C2H5AgN2O5 (P21/c): theory against experiment

### Volume
| source | value | notes |
|---|---|---|
| r2SCAN+rVV10 | 9.05 Å³/atom | calculated |
| experiment | 9.66 Å³/atom | 293 K, diffraction |